Simulation summary

When the (100) surface of LaNi2Ge2 in I4/mmm (6.2 Å film) is calculated with AM05, the E_vac − E_F is 3.49 eV.

When neutral niobium on the tungsten site in Nb3WC4 in Pm-3m (32-atom cell) is calculated with PBEsol, the density of states within about 0.4 eV of the Fermi energy is 0.381 states/eV per atom.

We ran r²SCAN on the (001) surface of rock salt YS (10.9 Å film) and found that its density of states within about 0.2 eV of the Fermi energy is 0.486 states/eV per atom.

When the (110) surface of zinc blende CdSe in F-43m (4.3 Å film) is calculated with PET-MAD-S 1.6 (machine-learned potential), the surface energy per unit area is 0.31 J/m².

We ran PBE on a sheet of CrNbSe4 in Pmn21 (2 layers) and found that its density of states within about 0.2 eV of the Fermi energy is 0.357 states/eV per atom, its electron spin polarization in an energy window around E_F is 9.64 % and its maximum site-projected spin moment is 2.879 μ_B.

We ran BLYP on the (110) surface of Ru2Cu3Al5 in C2/m (7.9 Å film) and found that its density of states within about 0.2 eV of the Fermi energy is 0.373 states/eV per atom.

When a neutral carbon vacancy (site 2 of 3) in Si7C3Ge4 in R3m (42-atom cell, from the pure elements) is calculated with PET-OMat-S (machine-learned potential), the E_form is -1.02 eV.

We ran GLLB-SC on Ga5P4Sb in Imm2 and found that its hole conductivity effective mass (directional harmonic mean) is 0.293 m_e.

When GeS (Pnma) is measured, the band gap is 1.6 eV. When GeS in R3m is calculated with WC, the computed largest eigenvalue gap in the neighborhood of the Fermi level is 0.236 eV and the computed HOMO-LUMO gap is 0.236 eV.

We ran LAK on B2Si13Sn15 in P1 (middle pair) (remark: doubtful: it includes the strain energy of another functional's geometry) and found that its E(pair) − E(isolated defects) is 0.007 eV.

When a 2D sheet of In2SeS in P3m1 (4 layers) is calculated with PBE+D3(BJ), the cleavage energy E_cl is 0.31 J/m².

We ran LDA on CdHgAsI in R3m and found that its computed band-gap energy is 0.00 eV.

In the lab, C (P63/mmc) shows a volume of 5.56 Å³/atom (diffraction). When lonsdaleite (C) is calculated with PBE, the cell volume per atom is 5.7 Å^3/atom.

When the (010) surface of γ-CsPbI3 in Pnma (7.3 Å film) is calculated with PBE, the ⟨d_NN⟩ is 3.221 Å, the slab thickness between the outermost nuclei is 7.840 Å and the closest atom–atom distance is 2.924 Å.

We ran LDA on CaZn3F8 in Pm-3m (remark: doubtful: it includes the strain energy of another functional's geometry) and found that its energy relative to the composition-weighted average of CaF2 and ZnF2 in their Fm-3m forms is 31.38 meV/atom.

We ran PBEsol on the (11-20) surface of WC-type MoP (8.0 Å film) and found that its surface energy per unit area is 2.74 J/m².

We ran r²SCAN on SrCaSi4 in P2/c and found that its average distance from Sr to its 12 nearest neighbors is 3.256 Å and its average distance from Ca to its 12 nearest neighbors is 3.237 Å.

When RhCuAl2 in C2/m is calculated with PBEsol, the cell volume per atom is 13.5 Å^3/atom.

We ran PET-OMAD-S (machine-learned potential) on the (100) surface of La3Sc in Imm2 (7.2 Å film) and found that its surface energy per unit area is 0.80 J/m².

When Na substituting for Hf in HfZr3C3N in R3m (1 in 4) is calculated with r²SCAN (remark: doubtful: it includes the strain energy of another functional's geometry), the substitution energy E_sub is 4.96 eV.

When a substitutional cobalt impurity at the copper site in BiCuSeO in P4/nmm (1 in 8) is calculated with HSE06, the computed HOMO-LUMO gap is 0.508 eV, the net magnetic moment of the simulation cell (spin only) is 2.003 μ_B and the maximum site-projected spin moment is 1.921 μ_B.

When a substitutional germanium impurity at the phosphorus site (next to 1 B) in GaB2P3 in P3m1 (1 in 12) is calculated with PET-MAD-S 1.6 (machine-learned potential), the substitution energy E_sub is 1.69 eV.

We ran PBEsol on the (100) surface of GeSiO4 in P-421m (6.5 Å film) and found that its ionization potential is 8.52 eV.

When zinc blende SiGe is calculated with PET-OMat-S (machine-learned potential), the cell volume per atom is 22.0 Å^3/atom.